First-principles data

- Sr₃WO₆ (R3̄), on the lattice of Ca3WO6: WC computed smallest direct gap 3.505 eV
- cubic double perovskite Sr₂NiWO₆: PET-OMat-S+D3(BJ) (machine-learned potential) volume 12.6 Å³/atom [experimental value: Sr2NiWO6 (I4/m): volume 12.22 Å³/atom (diffraction)]
- SbAsN₂, 2D sheet, +0.75% biaxial strain in its plane: DFT (PBE) mean distance to the nearest neighbour 1.958 Å, height between the outermost atoms 2.467 Å, shortest distance from As to its first shell of neighbours 1.904 Å, longest distance from As to its first shell of neighbours 1.948 Å
- TlSe-type TlInS₂, +3% shear strain between [001] and [100]: r2SCAN meta-GGA (remark: without LO-TO splitting) highest zone-center phonon 337 cm-1
- InS (I4/mcm), +0.75% uniaxial strain along [110]: DFT (PBEsol) volume 24.3 Å³/atom [experimental value: unstrained InS (Pnnm): volume 23.29 Å³/atom (diffraction)]
- TiTa2Nb3N6 (P3m1): DFT (PBEsol) volume 10.5 Å³/atom
- CoPtNi₂Al₄ (I4/mmm), -1.5% biaxial strain in the (001) plane: DFT (PBE) strain normal to the (001) plane 2.302 %
- hcp Pt, +3% biaxial strain in the (0001) plane: MACE-MPA-0 (machine-learned potential) energy relative to the unstrained cell 25.43 meV/atom, mean in-plane stress, positive in tension 7.650 GPa